In experiments on SnS (Pnma), the volume is 24.54 Å³/atom (diffraction). r2SCAN gives herzenbergite (tin monosulfide) a volume of 25.5 Å³/atom.